DFT results

According to DFT (PBEsol), LuIn3 [Pm-3m] has a density of 9.300 g/cm^3, an avg. NN distance r_NN of 3.201 Å, an a of 4.526 Å and a ⟨d_NN⟩ (Lu site, 12-fold coordination) of 3.201 Å. Measurements on LuIn3 (Pm-3m) find a = 4.553 Å (diffraction). According to r²SCAN+D3(BJ), trigonal MoSeTe [No. 164] has a density of 7.323 g/cm^3, an avg. NN distance r_NN of 2.598 Å, an a of 3.418 Å, a cell length c of 13.56 Å and a ⟨d_NN⟩ (Mo site, 6-fold coordination) of 2.625 Å. At the DFT (PBEsol) level, rhombohedral YZn [No. 166] shows a density of 5.313 g/cm^3, an avg. NN distance r_NN of 2.990 Å, an a of 3.597 Å, a cell length c of 12.91 Å and a shortest distance between zinc and a neighbouring atom of 2.990 Å. At the DFT (PBEsol) level, rock-salt titanium carbide [No. 225] shows a density of 5.023 g/cm^3, an avg. NN distance r_NN of 2.147 Å, an a of 4.294 Å and a ⟨d_NN⟩ (Ti site, 6-fold coordination) of 2.147 Å. Experimentally, it has a density of 4.92 g/cm³ (298 K) and a = 4.326 Å (fcc, 298 K). According to DFT (PBE), orthorhombic GePb14Sn [No. 38] has a density of 7.639 g/cm^3, an avg. NN distance r_NN of 2.949 Å, an a of 9.857 Å, a b-axis lattice constant of 9.848 Å, a cell length c of 13.85 Å and a ⟨d_NN⟩ (Pb site, 4-fold coordination) of 3.029 Å. At the DFT (PBE) level, rhombohedral MoRu [No. 166] shows a density of 11.03 g/cm^3, an avg. NN distance r_NN of 2.757 Å, an a of 2.757 Å, a cell length c of 13.52 Å and a shortest distance between ruthenium and a neighbouring atom of 2.757 Å. According to DFT (PBEsol), Hf3SiO8 [Pmm2] has a density of 9.058 g/cm^3, an avg. NN distance r_NN of 1.897 Å, an a of 3.399 Å, a b-axis lattice constant of 7.043 Å, a cell length c of 5.295 Å and a ⟨d_NN⟩ (Si site, 4-fold coordination) of 1.777 Å. At the DFT (PBEsol) level, ZrWVC3 [P3m1] shows a density of 9.550 g/cm^3, an avg. NN distance r_NN of 2.161 Å, an a of 3.104 Å, a cell length c of 7.545 Å and a ⟨d_NN⟩ (V site, 6-fold coordination) of 2.122 Å. According to DFT (PBEsol), cubic GeSi7 [No. 215] (-1.5% isotropic strain within the (001) plane) has a density of 2.801 g/cm^3, an avg. NN distance r_NN of 2.345 Å, a d_min(Ge–first shell) of 2.373 Å, a maximum distance from Ge to its first-shell neighbors of 2.373 Å and a strain component in the direction normal to (001) of 1.185 %. At the DFT (PBE) level, monoclinic LaO6Y3 [No. 6] shows a density of 5.739 g/cm^3, an avg. NN distance r_NN of 2.280 Å, an a of 5.960 Å, a b-axis lattice constant of 3.709 Å, a cell length c of 6.567 Å and an interaxial angle β in the conventional cell of 90.83 °. According to DFT (PBE), tetragonal Hg5S3Te2 [No. 119] has a density of 7.323 g/cm^3, an avg. NN distance r_NN of 2.694 Å, an a of 4.450 Å, a cell length c of 31.02 Å and a ⟨d_NN⟩ (Hg site, 4-fold coordination) of 2.716 Å. According to DFT (PBE), Sr2AlNbO6 [P4/mmm] has a density of 5.268 g/cm^3, an avg. NN distance r_NN of 2.101 Å, an a of 3.957 Å, a cell length c of 7.874 Å and a ⟨d_NN⟩ (Al site, 6-fold coordination) of 1.977 Å. According to DFT (PBEsol), rhombohedral NiRuSi4 [No. 166] has a density of 5.415 g/cm^3, an avg. NN distance r_NN of 2.353 Å, an a of 3.864 Å, a cell length c of 19.36 Å and a ⟨d_NN⟩ (Ni site, 8-fold coordination) of 2.355 Å. At the r2SCAN meta-GGA level, monoclinic LaLuO6Sc2 [No. 6] shows a density of 6.377 g/cm^3, an avg. NN distance r_NN of 2.128 Å, an a of 5.806 Å, a b-axis lattice constant of 3.571 Å, a cell length c of 6.277 Å and an interaxial angle β in the conventional cell of 90.99 °. At the DFT (PBE) level, PbCdSe2 [P3m1] shows a density of 5.712 g/cm^3, an avg. NN distance r_NN of 2.757 Å, an a of 4.429 Å, a cell length c of 8.171 Å and an avg. 1NN shell distance (Se site) of 2.789 Å. At the r2SCAN meta-GGA level, cubic potassium hexachlorotungstate(IV) (K2WCl6) [No. 225] (-1% isotropic strain within the (001) plane) shows a density of 3.408 g/cm^3, an avg. NN distance r_NN of 2.601 Å, a d_min(Cl–first shell) of 2.364 Å, a maximum distance from Cl to its first-shell neighbors of 2.374 Å and a strain component in the direction normal to (001) of 1.125 %. According to DFT (PBE), tetragonal GeO4Ti [No. 115] has a density of 4.986 g/cm^3, an avg. NN distance r_NN of 1.865 Å, an a of 3.323 Å, a cell length c of 5.565 Å and a ⟨d_NN⟩ (Ti site, 4-fold coordination) of 1.864 Å. At the r2SCAN meta-GGA level, cubic lanthanum dihydride shows a density of 5.145 g/cm^3, an avg. NN distance r_NN of 2.454 Å, an a of 5.666 Å and a ⟨d_NN⟩ (La site, 8-fold coordination) of 2.454 Å. Measurements on LaH2 (Fm-3m) find a density of 5.14 g/cm³ (fcc) and a = 5.67 Å (β (fluorite), 300 K). At the PBE+D3(BJ) level, As8Te9 [R-3m] shows a density of 6.536 g/cm^3, an avg. NN distance r_NN of 2.829 Å, an a of 4.027 Å, a cell length c of 94.86 Å and an avg. 1NN shell distance (As site) of 2.858 Å. According to DFT-LDA, ZrNbSiGe [Pmm2] has a density of 7.082 g/cm^3, an avg. NN distance r_NN of 2.631 Å, an a of 3.719 Å, a b-axis lattice constant of 7.472 Å, a cell length c of 4.807 Å and a ⟨d_NN⟩ (Nb site, 6-fold coordination) of 2.679 Å. At the DFT (PBEsol) level, hexagonal lutetium (Lu) [No. 194] shows a density of 10.43 g/cm^3, an avg. NN distance r_NN of 3.346 Å, an a of 3.463 Å, a cell length c of 5.366 Å and a ⟨d_NN⟩ (Lu site, 12-fold coordination) of 3.404 Å. In the lab, it shows a density of 9.84 g/cm³ (hexagonal, 298 K) and a = 3.505, c = 5.549 Å (hcp, 297 K). At the DFT (PBEsol) level, hexagonal B4Ir5 [No. 194] shows a density of 16.88 g/cm^3, an avg. NN distance r_NN of 2.134 Å, an a of 3.498 Å, a cell length c of 18.64 Å and an avg. 1NN shell distance (Ir site) of 2.241 Å. According to DFT (PBEsol), 15R-silicon carbide has a density of 3.086 g/cm^3, an avg. NN distance r_NN of 1.818 Å, an a of 2.924 Å, a cell length c of 43.72 Å and a ⟨d_NN⟩ (C site, 4-fold coordination) of 1.790 Å. Experimentally, SiC (R3m) has a density of 3.21 g/cm³ (15R) and a = 3.101, c = 38.03 Å (carborundum I (B7)). At the DFT (PBE) level, orthorhombic Ge2HfZr [No. 71] shows a density of 8.983 g/cm^3, an avg. NN distance r_NN of 2.756 Å, an a of 3.967 Å, a b-axis lattice constant of 5.046 Å, a cell length c of 7.665 Å and a ⟨d_NN⟩ (Hf site, 4-fold coordination) of 2.753 Å.